When B1-phase AlN with Mg occupying 12.5% and Zr occupying 12.5% of cation sites (zero pressure, one Al36Mg6Zr6N48 SQS) is calculated with DFT-r2SCAN (remark: not checked against measurements), the a-axis lattice parameter is 4.172 Å.
When lanthanum- and scandium-doped Pca2_1 Hf0.5Zr0.5O2 with the two dopants on 6.25% and 6.25% of the cation sites respectively and 3.12% of the O sites vacant for charge compensation (zero pressure, one Hf14Zr14La2Sc2O62 SQS) is calculated with DFT-PBEsol (remark: not checked against measurements; the polar phase is strongly distorted), the a-axis lattice parameter is 5.225 Å, the lattice constant b is 5.075 Å and the c-axis lattice parameter is 5.119 Å.
When perovskite-type LaAlO3 ((001) epilayer with 0% biaxial strain, sp. gr. P-1, pseudocubic a ≤ b) is calculated with DFT (LDA) (remark: not checked against measurements; its symmetry isn't settled), the cell length a is 3.748 Å, the lattice parameter b is 3.748 Å, the c-axis lattice constant is 3.752 Å, the unit-cell volume per formula unit (V/Z) is 52.71 Å^3, the mean interoctahedral B–X–B bond angle is 169.5 degrees and the maximum lattice angle deviation from 90° is 0.2 degrees.
When Sn-doped layered hexagonal Zn0.67Mg0.33O with charge-compensating cation vacancies (Sn on 2.08%, vacancies on 2.08% of cation sites), layers held flat (zero pressure, one Zn30Mg16SnO48 SQS) is calculated with DFT-r2SCAN (remark: not checked against measurements), the a-axis lattice parameter is 3.447 Å and the c-axis lattice parameter is 4.382 Å.
We ran r2SCAN+rVV10 on lanthanum- and cerium-doped Pca2_1 ZrO2 with the two dopants on 12.5% and 6.25% of the cation sites respectively and 3.12% of the O sites vacant for charge compensation (zero pressure, one Zr26La4Ce2O62 SQS) (remark: not checked against measurements; the polar phase is strongly distorted) and found that its a-axis lattice parameter is 5.295 Å, its lattice constant b is 5.185 Å and its c-axis lattice parameter is 5.189 Å.
We ran DFT (LDA) on zinc- and titanium-codoped wurtzite AlN, with 16.7% and 16.7% of cation sites occupied, respectively ((0001) film, in-plane biaxial strain -2%, a single quasi-random Al32Zn8Ti8N48 configuration) (remark: not checked against measurements) and found that its a-axis lattice parameter is 3.080 Å and its c-axis lattice parameter is 5.071 Å.
When lanthanum- and germanium-doped Pca2_1 ZrO2 with the two dopants on 6.25% and 3.12% of the cation sites respectively and 1.56% of the O sites vacant for charge compensation (zero pressure, one Zr29La2GeO63 SQS) is calculated with r2SCAN+rVV10 (remark: not checked against measurements), the a-axis lattice parameter is 5.283 Å, the lattice constant b is 5.104 Å and the c-axis lattice parameter is 5.133 Å.
When layered hexagonal (held flat) GaN with Nd on 16.7% of the cation sites (stress-free, one quasi-random Ga40Nd8N48 cell) is calculated with DFT-r2SCAN (remark: not checked against measurements), the a-axis lattice parameter is 3.428 Å and the c-axis lattice parameter is 4.994 Å.
When B1-phase Al0.75Sc0.25N with Zn occupying 2.08% and Si occupying 2.08% of cation sites (zero pressure, one Al34Sc12SiZnN48 SQS) is calculated with r2SCAN+rVV10 (remark: not checked against measurements), the a-axis lattice parameter is 4.172 Å.
When Hf0.5Zr0.5O2:(Gd,Ta) in the polar Pca2₁ phase, on 12.5% and 12.5% of cation sites respectively (zero pressure, one Hf12Zr12Gd4Ta4O64 SQS) is calculated with DFT-HSE06 (remark: not checked against measurements), the a-axis lattice parameter is 5.285 Å, the lattice constant b is 5.078 Å and the c-axis lattice parameter is 5.107 Å.
We ran DFT (LDA) on layered hexagonal (held flat) GaN with In on 4.17% of the cation sites (stress-free, one quasi-random Ga46In2N48 cell) (remark: not checked against measurements) and found that its a-axis lattice parameter is 3.294 Å and its c-axis lattice parameter is 4.694 Å.
We ran DFT-r2SCAN on polar o-Hf0.5Zr0.5O2 with 6.25% of the cations replaced by Ce ((001) film, in-plane biaxial strain -2%, a single quasi-random Hf15Zr15Ce2O64 configuration) (remark: not checked against measurements) and found that its a-axis lattice parameter is 5.180 Å, its lattice constant b is 4.977 Å and its c-axis lattice parameter is 5.175 Å.
We ran DFT-PBEsol on A15 Mo3Si (Pm-3n) and found that its a-axis length is 4.8609 Å. Measurements on it find a = 4.898 Å (A15).
We ran DFT-r2SCAN on layered hexagonal (held flat) GaN with Ca on 8.33% of the cation sites and Hf on 8.33% of the cation sites (stress-free, one quasi-random Ga40Ca4Hf4N48 cell) (remark: not checked against measurements) and found that its a-axis lattice parameter is 3.402 Å and its c-axis lattice parameter is 4.702 Å.
When zinc- and titanium-codoped wurtzite AlN, with 8.33% and 8.33% of cation sites occupied, respectively (zero pressure, one Al40Zn4Ti4N48 SQS) is calculated with r2SCAN+rVV10 (remark: not checked against measurements), the a-axis lattice parameter is 3.137 Å and the c-axis lattice parameter is 4.988 Å.
We ran DFT-PBEsol on wurtzite AlN with B on 8.33% of the cation sites ((0001) film at +3% biaxial strain, one quasi-random Al44B4N48 cell) (remark: not checked against measurements) and found that its a-axis lattice parameter is 3.162 Å and its c-axis lattice parameter is 4.815 Å.
When sphalerite-structure AlN:Y (4.17 at.% of cations) (zero pressure, one Al46Y2N48 SQS) is calculated with DFT-r2SCAN (remark: not checked against measurements), the a-axis lattice parameter is 4.407 Å.
When wurtzite AlN with Li on 4.17% of the cation sites and Si on 8.33% of the cation sites (stress-free, one quasi-random Al42Si4Li2N48 cell) is calculated with r2SCAN+rVV10 (remark: not checked against measurements), the a-axis lattice parameter is 3.095 Å and the c-axis lattice parameter is 4.954 Å.
We ran DFT-PBEsol on AlN (wurtzite), La content 8.33% of cation sites ((0001) film, in-plane biaxial strain -3%, a single quasi-random Al44La4N48 configuration) (remark: not checked against measurements) and found that its a-axis lattice parameter is 3.091 Å and its c-axis lattice parameter is 5.180 Å.
When CaC2-type yttrium dicarbide is calculated with DFT-PBEsol, the a-axis length is 3.624 Å and the c-axis lattice parameter is 6.150 Å. When it is measured, a = 3.664, c = 6.169 Å (diffraction).
We ran DFT-r2SCAN on GaN (wurtzite), Dy content 16.7% of cation sites (zero pressure, one Ga40Dy8N48 SQS) (remark: not checked against measurements) and found that its a-axis lattice parameter is 3.291 Å and its c-axis lattice parameter is 5.266 Å.
When perovskite-type BaZrO3 ((110) film at +2% biaxial strain, space group Ibam, pseudocubic axes a ≤ b) is calculated with r2SCAN+rVV10 (remark: not checked against measurements), the cell length a is 4.208 Å, the lattice parameter b is 4.208 Å, the c-axis lattice constant is 4.278 Å, the unit-cell volume per formula unit (V/Z) is 75.71 Å^3, the mean interoctahedral B–X–B bond angle is 176.3 degrees and the maximum lattice angle deviation from 90° is 1.9 degrees.
When L12 lanthanum tristannide (Pm-3m, cubic) is calculated with DFT-PBEsol (remark: the lattice has imaginary phonons at 295 K in one or more functionals), the a-axis length is 4.7338 Å. In the lab, it shows a = 4.782 Å (ordered Cu3Au type).
We ran DFT-PBEsol on zinc- and zirconium-codoped wurtzite AlN, with 8.33% and 8.33% of cation sites occupied, respectively (zero pressure, one Al40Zn4Zr4N48 SQS) (remark: not checked against measurements) and found that its a-axis lattice parameter is 3.171 Å and its c-axis lattice parameter is 5.015 Å.